At the DFT-r2SCAN level, BaGeF6 [R-3m, no. 166] shows a volume of 13.8 Å³/atom. When BaGeF6 (R-3m) is measured, the volume is 13.63 Å³/atom (diffraction).
According to DFT-r2SCAN, RbLaYPt6 [P-3m1, no. 164] has a volume of 19.9 Å³/atom.
According to DFT-r2SCAN, SnB6 [P3m1] has a volume of 11.4 Å³/atom.
At the r2SCAN+U level, Ca8Ni15SiO24(O2)8 [Cm, no. 8] shows a volume of 12.9 Å³/atom.
At the DFT-r2SCAN level, Zr4N5 [C2/m, no. 12] shows a volume of 13.2 Å³/atom.
At the DFT-r2SCAN level, Th7Co4Ge2Si7 [Cmmm, no. 65] shows a volume of 21.5 Å³/atom.
At the DFT-PBEsol level, V3Re4N6 [P-6m2, no. 187] shows a volume of 9.7 Å³/atom.
According to DFT-r2SCAN, CsAlO(TeO3) [Pna21, no. 33] has a volume of 20.1 Å³/atom.
According to r2SCAN+U, cubic CeP2O7 has a volume of 17.3 Å³/atom.
At the DFT-r2SCAN level, KLiSi10O21 [P2/c, no. 13] shows a volume of 13.4 Å³/atom.
According to DFT-HSE06, Cs2TlBiO3 [P213, no. 198] has a volume of 28.1 Å³/atom.
According to DFT-HSE06, zinc-blende ZnS [F-43m] has a volume of 20.0 Å³/atom. As measured, it has a volume of 19.09 Å³/atom (diffraction).
According to DFT-r2SCAN, Hf2Pb2B [R-3m, no. 166] (spin-paired calculation) has a volume of 21.6 Å³/atom.
At the DFT-r2SCAN level, BaTi15C12O6 [P-31m, no. 162] shows a volume of 11.5 Å³/atom.
At the DFT-r2SCAN level, ZrTe2 [Pnma, no. 62] shows a volume of 29.8 Å³/atom.
At the DFT-r2SCAN level, Sr3MgTa2O9 [P21/c, no. 14] shows a volume of 12.8 Å³/atom.
According to DFT-r2SCAN, ThNpO4 [Fd-3m, no. 227] has a volume of 14.0 Å³/atom.
According to DFT-r2SCAN, Ac4Be3O9 [P212121] has a volume of 14.1 Å³/atom.
According to DFT-r2SCAN, Nb3W2Si3C [P63/mcm, no. 193] has a volume of 14.0 Å³/atom.
At the DFT-r2SCAN level, SiC [Pbam, no. 55] shows a volume of 10.4 Å³/atom. As measured, SiC (R3m) has a volume of 10.36 Å³/atom (diffraction).
According to DFT-r2SCAN, Sc4Ti9C11 [R-3m, no. 166] has a volume of 11.8 Å³/atom.
At the r2SCAN+U level, BaZnO2 [P3121, no. 152] shows a volume of 16.8 Å³/atom. In experiments on it, the volume is 16.84 Å³/atom (diffraction).
At the DFT-r2SCAN level, RbHf2B6 [Pbcm] shows a volume of 16.1 Å³/atom.
According to DFT-r2SCAN, CsBaSr2Mg7Al9N16 [P1, no. 1] has a volume of 12.6 Å³/atom.